Calculated properties

compound, symmetry, measured, functional, C33 [GPa], C44 [GPa], C66 [GPa]
mullite-type Bi₂Ga₄O₉, -, -, revTPSS, 197, 60.3, 69.0
orthorhombic YCu₂, "Imma, No. 74", -, revTPSS, 135, 16.3, 15.6
Cs₂AgBiCl₆ double perovskite, "Fm3̄m, No. 225", "C44 8.55 GPa (single crystal, 293 K, Brillouin light scattering)", r2SCAN+D3, 50.9, 9.1, 9.1
MnSiO3, P21/c, -, LAK, 129, 57.7, 55.0
Mn2SiO4, Pnma, -, r2SCANh, 261, 53.6, 43.3
hcp Gd, "P6₃/mmc, No. 194", "C33 71.23 GPa (quoted from Palmer), C44 20.7 GPa (α, hcp, single crystal, 298 K, adiabatic)", r2SCAN+D4, 79.3, 23.2, 25.1
diamond-cubic Ge, -, "C44 67.1 GPa (at room temperature, by ultrasonic waves, on a single crystal)", vdW-DF2, 76.8, 41.3, 41.3
diamond cubic Si, Fd-3m, "C33 166.1 GPa (single crystal, sample axes, axes 1 and 2 not cube axes, laser ultrasonics group velocity), C44 80 GPa (single crystal, 300 K)", r2SCAN, 169, 82.3, 82.3
rhombohedral Sb₂Te₃, -, -, rVV10, 42.5, 25.0, 26.3
normal spinel MgAl₂O₄, -, "C44 154.68 GPa (spinel, single crystal, 298 K, adiabatic, synthetic crystal, ultrasonic pulse-superposition)", r2SCAN, 287, 155, 155
orthorhombic CsSCN, "Pnma, No. 62", -, rVV10, 35.6, 2.8, 3.8
alpha-Al2O3, R-3c, "C33 499 GPa (α (sapphire), single crystal), C44 147 GPa (trigonal, single crystal, 298 K, adiabatic), C66 167 GPa (trigonal, single crystal)", vdW-DF-cx, 465, 143, 157
cubic Ba, "Im3̄m, No. 229", "C44 9.5 GPa (300 K, inelastic neutron scattering)", B3LYP, 11.0, 9.8, 9.8
cubic ZnTe, "F4̄3m, No. 216", C44 31.2 GPa (300 K), B3LYP, 62.6, 30.7, 30.7
alpha-As₂Te₃, -, -, PBE0, 30.0, 26.2, 6.6
rhombohedral As, -, "C33 59.1 GPa (α-As), C44 22.5 GPa (trigonal, single crystal, 298 K), C66 50 GPa (single crystal, ultrasonic pulse echo)", optB88-vdW, 27.8, 30.3, 39.0
wulfenite (PbMoO₄), -, "C33 91.7 GPa (experiment of Coquin 1971), C44 26.7 GPa (experiment of Coquin 1971), C66 33.7 GPa (wulfenite, 298 K)", HSE06, 92.7, 24.6, 33.6
akimotoite (MgSiO₃), -, "C33 368 GPa (single crystal, Brillouin spectroscopy at room conditions), C44 106 GPa (ilmenite structure, 298 K), C66 152 GPa (ilmenite, single crystal)", HSE06, 375, 106, 156
cubic BAs, "F4̄3m, No. 216", "C44 149 GPa (zinc blende, single crystal, 300 K, picosecond ultrasonics with literature bulk modulus)", MS2, 300, 165, 165
hcp Dy, -, "C33 78.71 GPa (α, hcp, single crystal, 298 K, adiabatic), C44 24.3 GPa (single crystal), C66 26.4 GPa (hexagonal, single crystal, 4.2 K)", LAK, 87.2, 28.9, 28.7
fluorite-type AuIn₂, -, -, AM05, 90.4, 24.5, 24.5
TmZn, Pm-3m, C44 52.2 GPa (300 K), vdW-DF3-opt2, 98.5, 48.3, 48.3
C14 TiCr₂, "P6₃/mmc, No. 194", -, PBE+D3, 312, 61.3, 94.1
rock salt BaSe, -, -, HSE06+D3, 104, 15.6, 15.6
rock salt RbBr, -, "C44 3.9 GPa (single crystal, 298 K, adiabatic)", revTPSS, 27.0, 4.1, 4.1
monazite-type PbCrO₄, -, -, LDA, 95.0, 29.0, 18.6
NH₄Cl phase III, -, -, optB88-vdW, 48.4, 14.9, 14.9
CaFeSi2O6, C2/c, -, PBE, 226, 48.8, 54.5
wolframite-type MgWO4, P2/c, -, HSEsol, 308, 81.8, 48.3
B2 MgAg, "Pm3̄m, No. 221", "C44 48 GPa (B2, single crystal, 298 K)", PBE, 80.7, 48.6, 48.6
α-Sr3(PO4)2, R-3m, -, revTPSS, 192, 46.2, 45.8
rock-salt EuTe, Fm-3m, "C44 16.3 GPa (single crystal, 77.6 K, ultrasonic velocities)", r2SCANh, 90.9, 17.2, 17.2